DFT results

With r²SCAN+rVV10, we obtain for K(0 0 1) (Im-3m, no. 229) (7.8 Å film) (remark: doubtful: the k-mesh, or the interpolation on it, may be too coarse) a DOS within ~0.2 eV of E<sub>F</sub> of 0.918 states/eV per atom. With r²SCAN+rVV10, we obtain for Ca<sub>2</sub>PbO<sub>4</sub> (calcium lead oxide) (Pbam, no. 55) an incompressibility of 122 GPa. Calculations on CuCrS<sub>2</sub> (copper chromium sulfide) (R3m, no. 160) with PBEsol yield a computed gap between the highest occupied and lowest unoccupied levels of 0.120 eV and a computed largest gap near E<sub>F</sub> of 0.213 eV. When CuCrS2 (R3m) is measured, the band gap is 0.83 eV (nanostructure, UV-vis-NIR absorption). Calculations on the (10-10) facet of Mg<sub>3</sub>Zn<sub>2</sub>CdTe<sub>6</sub> (magnesium zinc cadmium telluride) (P31m, no. 157) (6.7 Å film) with PBEsol yield an ionisation energy of 5.7 eV. Calculations on intermetallic Y<sub>5</sub>Ir<sub>3</sub> (P4/ncc, no. 130) with r2SCAN yield an a of 10.88 angstrom and a cell length c of 6.393 angstrom. With PBEsol, we obtain for the (11-20) surface of SnSi2CGe2 (P3m1) (5.7 Å film) an average nearest-neighbor distance of 2.190 angstrom, a z<sub>max</sub> − z<sub>min</sub> of the slab's atomic positions of 4.818 angstrom and a minimum distance between any two atoms of 1.792 angstrom. With PBEsol, we obtain for the neutral Ge<sub>i</sub> defect in ordered Sn<sub>0.5</sub>Ge<sub>0.25</sub>Si<sub>0.25</sub>O<sub>2</sub> (C2, no. 5) (24-atom cell) a displacement d<sub>max</sub> of the most displaced host atom of 0.805 angstrom. Calculations on Al6SbP2As3 (Cm) with MACE-MPA-0 (machine-learned potential) yield a G<sub>VRH</sub> of 36.45 GPa, an isotropic Young's modulus in the Voigt–Reuss–Hill (VRH) scheme of 95.12 GPa, a maximum phonon frequency at Γ (simulation cell) of 394.4 cm-1 and an Al<sub>2</sub>PAs–Al<sub>2</sub>SbAs mixing energy (R3m endmembers as reference) of 0.893 meV per atom. With PW91, we obtain for the (10-10) facet of TiCrSb<sub>2</sub> (titanium chromium antimonide) (P-3m1, no. 164) (10.5 Å film) (remark: doubtful: it includes the strain energy of another functional's geometry) a surface energy per unit area of 1.0 J m-2. With PBEsol, we obtain for the Bi<sub>Nb</sub> defect (next to 2 C and 4 N) in Nb<sub>2</sub>Hf<sub>2</sub>CN<sub>3</sub> (Pm, no. 6) (1 in 8) an a of 5.531 angstrom, a b-axis length of 3.189 angstrom, a cell length c of 5.530 angstrom, an average distance from the dopant site to its 6 nearest neighbors of 2.374 angstrom and a lattice volume change on a per-atom basis of 3.300 %. Calculations on ordered In<sub>0.75</sub>Al<sub>0.25</sub>N (Cm, no. 8) with HSE06@PBE yield a computed energy band gap of 1.5 eV. With PBE+D3(BJ), we obtain for a two-dimensional (2D) nanosheet of WMo<sub>2</sub>S<sub>6</sub> (tungsten molybdenum sulfide) (Cm, no. 8) (3 layers) (remark: doubtful) an electron affinity χ of 4.1 eV. Calculations on Na<sub>2</sub>IrO<sub>3</sub> (sodium iridium oxide) (C2/m, no. 12) with MS2 (remark: doubtful: it includes the strain energy of another functional's geometry) yield a formation energy per atom of -1.3 eV per atom. With LDA, we obtain for CoIr<sub>3</sub>C (cobalt iridium carbide) (P4/mmm, no. 123) a magnetic moment of 0.3 μ_B/atom. Calculations on InBPAs(11-20) (P3m1, no. 156) (7.4 Å film) with vdW-DF-C09 (remark: doubtful: it includes the strain energy of another functional's geometry) yield a surface energy per unit area of 0.4 J m-2. With rev-vdW-DF2, we obtain for Sb substituting for S in Mo2STe3 (P3m1) (1 in 4) an a of 3.471 angstrom, a cell length c of 13.59 angstrom, an average distance from the dopant site to its 3 nearest neighbors of 2.743 angstrom and a lattice volume change on a per-atom basis of 1.746 %. Calculations on intermetallic MgAuGa (P31m, no. 157) with LDA yield a DOS within ~0.4 eV of E<sub>F</sub> of 0.292 states/eV per atom. With PBE, we obtain for SnPbSTe(11-20) (R3m, no. 160) (6.6 Å film) a surface energy per unit area of 0.3 J m-2. Calculations on Zr<sub>2</sub>Lu<sub>2</sub>O<sub>7</sub> pyrochlore with PW91 yield a hole eff. mass (directional harmonic avg.) of 1.211 m_0. With PBEsol, we obtain for Sn substituting for Sb (next to 1 Se and 5 Te) in a sheet of Bi2Sb2SeTe5 (1 in 4) an energy of substitution of 0.0 eV. Calculations on moissanite-6H (SiC) with PBEsol yield a computed largest gap near E<sub>F</sub> of 1.915 eV and a computed gap between the highest occupied and lowest unoccupied levels of 1.915 eV. As measured, SiC (P63mc) has a band gap of 3.0 eV (6H, 298 K). With r2SCAN, we obtain for ordered Cd<sub>0.5</sub>Hg<sub>0.5</sub>Se<sub>0.5</sub>Te<sub>0.5</sub>(11-20) (P3m1, no. 156) (6.8 Å film) (remark: doubtful: it includes the strain energy of another functional's geometry) a surface energy per unit area of 0.2 J m-2. With PBE, we obtain for ordered MgS<sub>0.5</sub>Te<sub>0.5</sub>(0 1 0) (Cm, no. 8) (4.3 Å film) an average nearest-neighbor distance of 2.474 angstrom, a z<sub>max</sub> − z<sub>min</sub> of the slab's atomic positions of 3.612 angstrom and a minimum distance between any two atoms of 2.382 angstrom. Calculations on Ge<sub>2</sub>Si(0 0 1) (C2/c, no. 15) (16.2 Å film, hydrogen-capped) with r2SCAN yield an ionisation energy of 4.6 eV.